Simulation summary

PbTe₃Tl₄ [I4/mcm] by BEEF-vdW => a-axis length 9.131 Å, cell length c 13.691 Å; vs expt.: a = 8.841 Å (tetragonal)
K₄Si₂₃ clathrate by AM05 => a-axis length 10.258 Å; vs expt.: a = 10.275 Å (clathrate I)
LaOBr (lanthanum oxybromide) [P4/nmm] by vdW-DF2 => a-axis length 4.221 Å, cell length c 7.993 Å; vs expt.: a = 4.147, c = 7.376 Å (PbFCl type, X-ray diffraction)
δ-AuSn [P63/mmc] by SCAN => a-axis length 4.308 Å, cell length c 5.543 Å; vs expt.: a = 4.322, c = 5.522 Å (B8_1)
Cs2HgSn3S8 [P212121] by HSE06+D3 => a-axis length 7.609 Å, b 11.999 Å, cell length c 17.773 Å; vs expt.: a = 7.667, b = 12.341, c = 17.901 Å (293 K, diffraction, on the paper's own axes)
Tl2CdSnSe4 [I-42m] by rVV10 => a-axis length 8.180 Å, cell length c 7.014 Å; vs expt.: a = 8.049, c = 6.857 Å (polycrystal, powder X-ray diffraction)
Ga₄GePb₄S₁₂ [P-42₁c] by HSE06+D3 => a-axis length 12.555 Å, cell length c 5.999 Å; vs expt.: a = 12.673, c = 6.128 Å (tetragonal)
InI [Cmcm] by revPBE+D3 => a-axis length 4.767 Å, b 12.603 Å, cell length c 4.730 Å; vs expt.: a = 4.763, b = 12.781, c = 4.909 Å (diffraction, on the paper's own axes)